Simulation summary

C5H10N2O7P2 (space group P-1), at 6 GPa | PET-MAD-S 1.6+D3(BJ) (machine-learned potential) | mean atomic volume 8 Å3/atom; vs expt.: C5H10N2O7P2 (P-1) at ambient pressure: volume 9.14 Å³/atom (298 K, diffraction)
Li<sub>2</sub>Al<sub>2</sub>SeS<sub>3</sub> (space group #1), P1 configuration, 58% heteroatomic pairs | DFT-r2SCAN | mean atomic volume 20 Å3/atom
intermetallic Ba<sub>4</sub>Mg<sub>3</sub>Cd (space group #123) | PET-OMAD-S (machine-learned potential) | mean atomic volume 38 Å3/atom
Fe<sub>7</sub>AlN<sub>2</sub> (iron aluminum nitride) (space group #123) | PET-OMat-S (machine-learned potential) | mean atomic volume 11 Å3/atom
BaMgCu<sub>2</sub>P<sub>2</sub> (barium magnesium copper phosphide) (space group #164) | DFT-PBEsol | mean atomic volume 18 Å3/atom
WSi (tungsten silicide) (space group #198) | OFR2 | mean atomic volume 14 Å3/atom
Ti<sub>4</sub>AlCN<sub>2</sub> (space group #187) | DFT-PBEsol | mean atomic volume 11 Å3/atom
TeAs<sub>2</sub> (space group #164), 0.5 GPa | PET-MAD-S 1.6+D3(BJ) (machine-learned potential) | mean atomic volume 25 Å3/atom
intermetallic Li<sub>2</sub>AuBi (space group #63) | DFT-PBEsol | mean atomic volume 20 Å3/atom; vs expt.: Li2AuBi (F-43m): volume 18.38 Å³/atom (diffraction)
intermetallic CaYCu<sub>2</sub>Ga (space group #44) | MACE-MPA-0 (machine-learned potential) | mean atomic volume 20 Å3/atom
t-hafnium(IV) oxide, -1.6% [110] uniaxial strain | DFT-PBEsol | mean atomic volume 11 Å3/atom; vs expt.: unstrained HfO2 (P21/c): volume 11.53 Å³/atom (diffraction)
manganous oxide (space group #166) | MACE-MPA-0 (machine-learned potential) (remark: doubtful) | mean atomic volume 12 Å3/atom; vs expt.: MnO (Fm-3m): volume 10.97 Å³/atom (diffraction)
intermetallic Fe<sub>6</sub>Al<sub>5</sub>Ga<sub>3</sub> (space group #6) | DFT-r2SCAN (remark: doubtful) | mean atomic volume 14 Å3/atom
Pt4AgZn3 (space group I4/mmm) | DFT-r2SCAN | mean atomic volume 15 Å3/atom
Ta2Nb3Ti2 (space group R-3m) | DFT-PBEsol | mean atomic volume 17 Å3/atom
C4H6Cl10Ge4 (space group P-1) | DFT (LDA) | mean atomic volume 17 Å3/atom